Compound  Symmetry  System  lab value  Theory  Remark  Result
Sn$_{8}$PdNi  C222  -  -  LDA  doubtful: it includes the strain energy of another functional's geometry  formation energy per atom -0.2 eV/atom
MnCdTe$_{2}$  R3m  -  -  r2SCAN  not the ground state  lattice constant a 4.578 Å; c lattice constant 22.28 Å; calculated density 5.205 g/cm^3; mean nearest-neighbor separation 2.770 Å
ZrSiTe$_{4}$  Cmc2$_{1}$  pressure: 1.5 GPa  -  rev-vdW-DF2  -  theoretical E$_{gap}$ 0.2 eV
C$_{2}$H$_{9}$N$_{4}$O$_{4}$Bi  Cc  -  -  r2SCAN+rVV10  -  average electron effective mass 1.95 m0
SnPt$_{2}$Mn  Fm$\bar{3}$m  -  -  MS2  doubtful: it includes the strain energy of another functional's geometry  formation energy per atom -0.4 eV/atom
C$_{6}$H$_{4}$ClN$_{3}$  P$\bar{1}$  -  -  r2SCAN+D3(BJ)  doubtful  directionally averaged hole effective mass (harmonic mean) 4.152 m0
MnBa$_{2}$O$_{3}$  P$\bar{3}$m1  pressure: 8 GPa  MnBa2O3 (Cc) at ambient pressure: volume = 17.88 Å³/atom (diffraction)  r2SCAN  -  mean atomic volume 16 Å3/atom
C$_{8}$H$_{8}$O$_{2}$S$_{2}$  P$\bar{1}$  -  volume = 10.90 Å³/atom (293 K, diffraction)  r2SCAN+D3(BJ)  -  mean atomic volume 10 Å3/atom
Rb$_{2}$GeSb$_{2}$  Ibam  at the lattice parameters of Rb$_{2}$SnSb$_{2}$  -  r2SCAN  -  θ$_{D}$ from the mean sound velocity 130.2 K
WSSe  Cm  -  WSSe (P3m1): optical gap = 1.9 eV (film, 1 layer, 0 K, photoluminescence)  GFN1-xTB (tight binding)  doubtful: it relaxed to a cell whose proportions differ from the given one's by over 8%  theoretical E$_{gap}$ 1.5 eV
TiNbN2  P4/mmm  +0.8% biaxial strain in the (001) plane  -  HSE06  -  theoretical E$_{gap}$ 0.0 eV
Cr$_{10}$W  C2/m  -  -  HSE06  -  theoretical E$_{gap}$ 0.0 eV
V$_{2}$TaSi$_{6}$  C222  -1.5% isotropic strain within the (001) plane  -  r2SCAN+rVV10  -  DOS near E$_{F}$ (about ±0.2 eV) 0.468 states/eV per atom
laitakarite (Bi4Se3)  R-3m  -2% biaxial strain in the (10-10) plane  unstrained Bi4Se3 (R-3m): volume = 30.08 Å³/atom (diffraction)  CHGNet 0.3.0+D3(BJ) (machine-learned potential)  -  mean atomic volume 30 Å3/atom
SrPtTeO6  P312  -  -  HSE06  -  theoretical minimum direct band gap 4.174 eV
BiTl$_{4}$Cu$_{4}$Cs$_{4}$Sb$_{3}$  R3m  -  -  PBEsol  -  mean atomic volume 32 Å3/atom
Al$_{2}$RhNi  Fm$\bar{3}$m  -  -  HSE06  without LO-TO splitting  maximum zone-center phonon frequency (no LO-TO splitting) 334 1/cm
AlZn$_{2}$NaSe$_{4}$  P1  -  -  HSE06  -  theoretical E$_{gap}$ 2.3 eV
CuYF$_{6}$  R$\bar{3}$m  -  -  MS-PBEl  -  largest local spin magnetic moment μ$_{spin}$ 0.000 μB
AgNaF$_{3}$  Pm$\bar{3}$m  -  -  WC  -  DOS near E$_{F}$ (about ±0.4 eV) 0.256 states/eV per atom
chalcopyrite CdSnP2  I-42d  -3% biaxial strain in the (001) plane  -  HSE06  -  mean atomic volume 25 Å3/atom
B2 AlPd  -  [111] axis strained uniaxially by -1%  -  EAM (force field)  -  energy relative to the unstrained structure 0.560 meV/atom; longitudinal stress in uniaxial tension (+) or compression (−) -1.124 GPa
Pt$_{9}$MnTa$_{2}$  P4/mmm  -  -  HISS  -  total magnetic moment per atom 0.4 μB/atom
CaCo2Si2  I4/mmm  -  a = 3.916, c = 9.918 Å (X-ray diffraction)  r2SCAN  -  lattice constant a 3.866 Å; c lattice constant 9.881 Å; calculated density 4.816 g/cm^3; mean nearest-neighbor separation 2.406 Å